First-principles data

According to HSE06+D3, AgGe2AsP2 [Cmc21] has a volume of 21.0 Å^3/atom.
At the SCAN level, LaIr2B2 [Fddd, no. 70] shows a volume of 15.1 Å^3/atom.
At the r2SCAN level, TeSe [P1, no. 1] shows a volume of 32.2 Å^3/atom.
At the PBE0 level, BeCl2 [Pa-3] shows a volume of 24.1 Å^3/atom. In the lab, BeCl2 (Ibam) shows a volume of 22.58 Å³/atom (diffraction).
At the r²SCANh level, Rb4Hf4Ge3O16 [P1, no. 1] shows a volume of 20.8 Å^3/atom.
At the r²SCAN+rVV10 level, Hg4Se3S [Pmn2_1, no. 31] shows a volume of 28.1 Å^3/atom.
According to r2SCAN, FeCoNi2 [P4/mmm, no. 123] has a volume of 11.0 Å^3/atom.
According to r²SCAN+D4, RaHg2Po3 [Cmcm, no. 63] has a volume of 36.2 Å^3/atom.
At the HSEsol level, zinc-blende BN shows a volume of 5.8 Å^3/atom. Experimentally, it has a volume of 5.91 Å³/atom (diffraction).
According to r2SCAN, MgZnAsBr [P-3m1, no. 164] has a volume of 22.7 Å^3/atom.
According to PBEsol, Mo4N3H [P6_3/mmc, no. 194] has a volume of 9.5 Å^3/atom.
According to r2SCAN, CaNiCuP2 [P4/nmm] has a volume of 14.7 Å^3/atom.
At the HSE06 level, LaAlN2 [Pbca, no. 61] shows a volume of 14.9 Å^3/atom.
According to r²SCANh, Li2Hf(CN2)3 [R-3c] has a volume of 11.4 Å^3/atom.
At the r²SCAN+rVV10 level, Ge(TeO3)2 [P2_1/c, no. 14] shows a volume of 14.8 Å^3/atom. Experiment gives Ge(TeO3)2 (P21/c) a volume of 14.81 Å³/atom (293 K, diffraction).
At the r2SCAN level, MoReSi2 [P2_1, no. 4] shows a volume of 13.9 Å^3/atom.
At the r2SCAN level, Os2GeSi [P2_1, no. 4] shows a volume of 14.1 Å^3/atom.
At the r²SCAN+rVV10 level, Sr11GaSb9 [Iba2, no. 45] shows a volume of 33.8 Å^3/atom.
At the r2SCAN level, NaTl2ScF6 [Fm-3m, no. 225] shows a volume of 15.8 Å^3/atom.
According to r2SCAN, LiScIrSb [F-43m, no. 216] has a volume of 16.5 Å^3/atom.
At the r²SCAN+rVV10 level, MgTe [P6_3/mmc, no. 194] shows a volume of 26.0 Å^3/atom. In experiments on MgTe (P63mc), the volume is 32.42 Å³/atom (diffraction).
At the r2SCAN level, Ni5Ir [C2/m, no. 12] shows a volume of 11.3 Å^3/atom.
According to r2SCAN, Ti3TaIn2 [P4/mmm, no. 123] has a volume of 18.5 Å^3/atom.
At the HSEsol level, Ba3GaN3 [P2_1/c, no. 14] shows a volume of 19.2 Å^3/atom.